Calculated properties

Q: What does r2SCAN+rVV10 give for monoclinic GaSb3Se3Te3 (space group Pm)?
A: The ΔH_f is -0.21 eV per atom.

Q: What does DFT (r2SCAN) give for rhombohedral CaIn2PbI6 (space group R3) (remark: doubtful)?
A: The electron effective mass m* is 0.84 m_e.

Q: What does TM give for tetragonal TiNiPd2 (space group P4/mmm) (at 3 gigapascals)?
A: The electronic DOS in a window of about ±0.2 eV centered on the Fermi energy is 0.476 states/eV per atom and the average electron speed at the Fermi level is 2.168 10⁵ m/s.

Q: What does DFT (LDA) give for Hf4GeSi (space group I422)?
A: The electronic DOS in a window of about ±0.2 eV centered on the Fermi energy is 0.409 states/eV per atom.

Task: estimate the DFT (LDA) result for tetragonal Hf4RhIn (space group P4/mmm) (ε_biax = +2.4% in the (001) plane).
Answer: electronic DOS in a window of about ±0.2 eV centered on the Fermi energy 0.670 states/eV per atom

Q: What does hybrid DFT (HSE06) give for ZrMoSn2S8 (space group C2/m)?
A: The calculated VBM–CBM gap is 0.00 eV.

Q: What does hybrid DFT (HSE06) give for rhombohedral Mg2STe (space group R3m)?
A: The calculated VBM–CBM gap is 2.33 eV.

Q: What does DFT (LDA) give for cubic MnPd2In (space group Fm-3m) (at 2.5 gigapascals)?
A: The lowest optical phonon frequency at Γ (imaginary shown as negative) is 130.5 cm-1.

Task: estimate the r2SCAN+rVV10 result for SnTe2 (space group P63/mmc).
Answer: electronic DOS in a window of about ±0.2 eV centered on the Fermi energy 0.495 states/eV per atom

Task: estimate the SevenNet-0 (machine-learned potential) result for trigonal Cd4Mg2Se5Te (space group P3m1) (at 0.5 gigapascals).
Answer: V/N 29.6 A^3/atom

Task: estimate the SOGGA result for monoclinic Ba2Cu2HfSe3S2 (space group C2/m).
Answer: mixing enthalpy with respect to C2/m Ba2Cu2HfS5 and C2/m Ba2Cu2HfSe5 5.669 meV atom⁻¹

Q: What does HSE06+BSE give for ilmenite-type zinc metagermanate (ε_biax = -1.2% in the (0001) plane)?
A: The n_BSE(589 nm) is 1.976.

Q: What does hybrid DFT (HSE06) give for orthorhombic In5PAs3Sb (space group Imm2)?
A: The calculated lowest direct bandgap is 0.360 eV.

As measured, unstrained Ag2CdSiS4 (Pmn21) has a band gap of 2.56 eV (powder, diffuse reflectance).
Q: What does hybrid DFT (HSE06) give for orthorhombic Ag2CdSiS4 (space group Pmn2_1) (+3.6% shear deformation between [010] and [100])?
A: The calculated lowest direct bandgap is 2.202 eV, the strain energy E_s is 1.463 meV atom⁻¹ and the shearing stress is 0.576 GPa.

Q: What does DFT-PBEsol give for trigonal Sr3S2Se (space group P-3m1)?
A: The harmonic average of the effective mass of holes over crystal directions is 0.504 m_e, the shear modulus (VRH average) is 32.61 GPa, the Hill Young's modulus E_H is 80.47 GPa, the c11 is 91.25 GPa and the c12 is 25.73 GPa.

Task: estimate the DFT-PBEsol result for tetragonal SnGeP2 (space group I-42d).
Answer: calculated VBM–CBM gap 0.00 eV